Computed values

compound	space group	experiment	functional	cell volume per atom [Å³/atom]
NaLiSO4	P212121	NaLiSO4 (P31c): volume = 11.83 Å³/atom (296 K, diffraction)	r2SCAN	11.9
YCdSi	I4/mmm	-	r2SCAN	21.8